First-principles data

## ZnAsP (C2)
r2SCAN+rVV10 results
cell volume per atom: 19.6 Å³/atom

## Ba2SrRuSe6 (R-3)
PBEsol results
cell volume per atom: 27.8 Å³/atom

## Hg2SSe (R3m)
r2SCAN results
cell volume per atom: 27.8 Å³/atom

## CdZn2S3 (I-4m2), +1.5% biaxial strain in the (001) plane
PET-OMAD-S (machine-learned potential) results
cell volume per atom: 21.2 Å³/atom

## Ca4NSbTe (Cmcm)
PBEsol results
cell volume per atom: 25.3 Å³/atom

## Hf2ZnN (R-3m)
r2SCAN results
cell volume per atom: 15.4 Å³/atom

## SrAg2Al2 (I4/mmm)
PBEsol results
cell volume per atom: 21.7 Å³/atom

## strontium indate (Pnma), -0.8% biaxial strain in the (001) plane
PET-MAD-S 1.6+D3(BJ) (machine-learned potential) results
cell volume per atom: 13.0 Å³/atom
experiment: unstrained SrIn2O4 (Pnma): volume = 13.10 Å³/atom (diffraction)

## LaAgSi (I4_1md)
r2SCAN+SOC results
cell volume per atom: 23.8 Å³/atom

## CuAg2C3N3S3 (Cm), +2.4% biaxial strain in the (001) plane
r2SCAN results
cell volume per atom: 21.3 Å³/atom

## AsP (P-3m1)
HSE06+D3(BJ) results
remark: doubtful: it relaxed to a cell whose proportions differ from the given one's by over 8%
cell volume per atom: 20.2 Å³/atom

## InAl3N3As (P3m1)
LDA results
cell volume per atom: 13.9 Å³/atom